DFT results

| Formula | Symmetry | System | Functional | Remark | Result | experiment |
|---|---|---|---|---|---|---|
| Cs1 Gd1 Se3 Zn1 | Cmcm | - | PBE+U | - | maximum spin magnetic moment on a single atom 6.870 μB | - |
| La2FeAlO6 | Fm-3m | - | HSE06 | - | maximum spin magnetic moment on a single atom 4.000 μB | - |
| Mn1 O5 Si1 Tl2 | P4/nmm | - | r²SCAN | - | maximum spin magnetic moment on a single atom 4.530 μB | - |
| Ag1 Bi1 Eu1 | P6<sub>3</sub>/mmc | under biaxial strain of +1% in the (0001) plane | PBE | - | maximum spin magnetic moment on a single atom 7.043 μB | - |
| Al2 Ga1 Ni9 | P4/mmm | - | PBE | - | maximum spin magnetic moment on a single atom 0.252 μB | - |
| alpha-lithium iron phosphate | - | +1.5% strain along [100], no Poisson relaxation | PBEsol | not the ground state | maximum spin magnetic moment on a single atom 3.587 μB; E<sub>strain</sub> 0.718 meV/atom; longitudinal stress in uniaxial tension (+) or compression (−) 2.083 GPa | unstrained LiFePO4 (olivine, orthorhombic, Pnma): ordered moment 4.09 μB (for Fe, quoted from earlier work) |
| Al8 Fe4 Lu1 | I4/mmm | - | PBE | - | maximum spin magnetic moment on a single atom 1.430 μB | ordered moment 1.3 μB (for Fe) |
| Co2 Ni1 O8 P2 | P2<sub>1</sub>/c | - | PBE+U | - | maximum spin magnetic moment on a single atom 2.750 μB | - |
| Cs1 Lu1 Mn2 O6 | P-6m2 | under 6 GPa pressure | SCAN | - | maximum spin magnetic moment on a single atom 2.662 μB | - |
| Cs1 F6 Fe1 Ni1 | Imma | - | r²SCAN | - | maximum spin magnetic moment on a single atom 4.260 μB | - |
| Mo2 Re1 Se8 W1 | P-6m2 | under biaxial strain of -1% in the (0001) plane | PBE+D3(BJ) | - | maximum spin magnetic moment on a single atom 0.000 μB; E<sub>strain</sub> 2.459 meV/atom; average of the two in-plane principal stresses (tension taken as positive) -1.895 GPa | - |
| Ba1 O6 Sr1 Ta1 Tb1 | F-43m | - | HSE06 | - | maximum spin magnetic moment on a single atom 5.874 μB | - |
| gadolinium scandate | P3m1 | - | PBE0 | - | maximum spin magnetic moment on a single atom 6.840 μB | - |
| FeNbO4 | Cmcm | - | PBEsol | - | maximum spin magnetic moment on a single atom 3.869 μB | - |
| F6 Ni1 Rb3 | P-1 | - | PBE+U | - | maximum spin magnetic moment on a single atom 2.330 μB | - |
| As2 Sr1 V1 | P2<sub>1</sub>/c | - | WC | - | maximum spin magnetic moment on a single atom 1.009 μB | - |